DFT results

formula  space group  case  method  remark  result  experimental value
TiNbTe4  P-6m2  at 4 GPa  r²SCAN+rVV10  -  density of states N(E) averaged over approximately E_F ± 0.2 eV 0.646 states/eV per atom  -
RbZrFeAs2  I-4m2  spins alternating (110) planes  DFT (LDA)  -  total magnetic moment per atom 0.0 μ_B/atom  -
Au3Ag5  Pm  -2% uniaxial strain along [100]  DFT-PBEsol  -  density of states N(E) averaged over approximately E_F ± 0.2 eV 0.275 states/eV per atom; energy relative to the unstrained structure 1.792 meV atom⁻¹; σ_uniaxial (tensile > 0) -1.575 GPa  -
CoAgNi  P3m1  -2.25% uniaxial strain along [0001]  DFT-PBEsol  doubtful  density of states N(E) averaged over approximately E_F ± 0.4 eV 1.083 states/eV per atom; maximum local spin moment 1.808 μ_B; energy relative to the unstrained structure 5.166 meV atom⁻¹; σ_uniaxial (tensile > 0) -5.570 GPa  -
BAlSb2  P3m1  -  DFT-PBEsol  -  density of states N(E) averaged over approximately E_F ± 0.2 eV 0.114 states/eV per atom  -
Ga4AlP2As3  I-4m2  -  DFT-r2SCAN  doubtful  electron band mass 0.16 m_e  -
anatase HfO2  -  -  DFT-PBEsol  -  structural energy difference relative to the Pbca form 30.22 meV atom⁻¹  -
DyTaO4  P2/c  -  CHGNet 0.3.0 (machine-learned potential)  -  lowest optical phonon frequency at Γ (imaginary shown as negative) 91.82 cm⁻¹  -
Fe  Fm-3m  -  DFT (LDA)  doubtful  D(E_F) 1.564 states/eV per atom; average electron speed at the Fermi level 3.908 10⁵ m/s  -
Ga2AlP2Sb  P3m1  in the Ga2AlP2As lattice  DFT-PBE  -  mean nearest-neighbour distance 2.363 Å; average Sb-site bond length (4 nearest neighbors) 2.537 Å  -
ScCu2PS2  I4/mmm  -  MACE-MPA-0 (machine-learned potential)  without LO-TO splitting  top zone-centre optical mode 324 cm⁻¹  -
Ag4Bi3Sb  P-6m2  -  DFT-r2SCAN  -  density of states N(E) averaged over approximately E_F ± 0.2 eV 0.429 states/eV per atom  -
Li2Cu3F6  C2/m  -  DFT-PBE  -  atomic volume 13 Å3/atom  -
EuAl2Sb4  Pnma  -  PBE+U  -  atomic volume 30 Å3/atom  -
IrO2  P4_2/mnm  -  DFT-PBEsol  -  atomic volume 11 Å3/atom  volume = 10.68 Å³/atom (diffraction)
Sr2ScTaO6  P4/mmm  -  DFT-PBE  doubtful  direction-averaged hole mass m_h (harmonic mean) 1.473 m_e  -
AgNO3  R3m  -  GW (G₀W₀@PBE)  -  calculated E_gap 3.9 eV  -
ScGaB2N4  P-42m  +0.8% strain applied along the [110] axis  SevenNet-0 (machine-learned potential)  -  energy relative to the unstrained structure 0.556 meV atom⁻¹; σ_uniaxial (tensile > 0) 2.444 GPa  -
Y2CdZrO6  P2_1/c  -  DFT-PBE  -  electron band mass 0.52 m_e  -
ordered W0.375Mo0.625  Cmm2  +3.6% strain applied along the [100] axis  DFT-r2SCAN  -  density of states N(E) averaged over approximately E_F ± 0.2 eV 0.568 states/eV per atom; energy relative to the unstrained structure 23.00 meV atom⁻¹; σ_uniaxial (tensile > 0) 13.31 GPa  -
In2GaAs3  I-4m2  (001) plane strained biaxially by -0.8%  DFT-PBE  -  a 4.234 Å; lattice constant c 18.28 Å; theoretical density 5.309 g cm⁻³; mean nearest-neighbour distance 2.588 Å; shortest center-to-vertex distance in the In coordination polyhedron 2.647 Å; maximum first-shell bond length around indium 2.653 Å  -
fcc Ir  Fm-3m  -  DFT-PBEsol  -  elastic constant C44 285.1 GPa; melting point 2579 K; Poisson's ratio from the Hill-averaged bulk and shear moduli 0.243; longitudinal sound velocity v_l (polycrystalline) 5.614 km/s; transverse wave speed c_T in a polycrystalline solid 3.271 km/s; Debye temperature derived from elastic moduli 447.4 K  C44 = 256 GPa (single crystal, 300 K), melting point = 2720 K (IPTS-68 scale), Poisson's ratio = 0.26, longitudinal speed of sound = 5380 m/s (fcc, 293 K), transverse speed of sound = 3050 m/s (fcc), Debye temperature = 425 K (fcc, 0 K)
In2O3  Pbcn  -  r²SCAN+D4  -  calculated smallest direct gap 1.560 eV  In2O3 (cubic, Ia-3): band gap = 2.8 eV (direct)
Sr2SnTiO6  P4/mmm  -  AM05+U  -  atomic volume 13 Å3/atom  -
CdHgTe2  P3m1  -  DFT-r2SCAN  -  elastic constant C33 70.87 GPa; elastic constant C44 11.30 GPa; Poisson's ratio from the Hill-averaged bulk and shear moduli 0.347; longitudinal sound velocity v_l (polycrystalline) 2.959 km/s; transverse wave speed c_T in a polycrystalline solid 1.433 km/s; Debye temperature derived from elastic moduli 146.1 K  -
CuAlTi2O6  R3  +2.4% biaxial strain in the (0001) plane, other dimensions held  rigid-ion Morse (force field)  -  energy relative to the unstrained structure 15.74 meV atom⁻¹; mean in-plane stress (negative in compression) 10.41 GPa  -
Sr2ZrTiO6  I4/m  uniaxial strain ∥ [110]: -2.25%, transverse dimensions constant  rev-vdW-DF2  doubtful  direction-averaged hole mass m_h (harmonic mean) 2.039 m_e  -
ordered WS1.5Se0.5  Cm  at 4 GPa  PBE+D3(BJ)  -  a 11.94 Å; lattice parameter b 3.158 Å; lattice constant c 5.465 Å; theoretical density 8.852 g cm⁻³; mean nearest-neighbour distance 2.415 Å; shortest center-to-vertex distance in the W coordination polyhedron 2.393 Å  -
HfVSi2  Cmmm  -  DFT-r2SCAN  doubtful: it includes the strain energy of another functional's geometry  ΔH_f -0.3 eV per atom  -
CaCo6B4  P6/mmm  -  DFT-PBE  -  a 5.283 Å; lattice constant c 5.161 Å  -
Ti4Al2CN  P-3m1  -  DFT-r2SCAN  -  ΔH_f -1.1 eV per atom  -
LuYAg6  R-3m  -  DFT-PBEsol  -  a 4.766 Å; lattice constant c 23.40 Å; theoretical density 9.861 g cm⁻³; mean nearest-neighbour distance 2.898 Å  -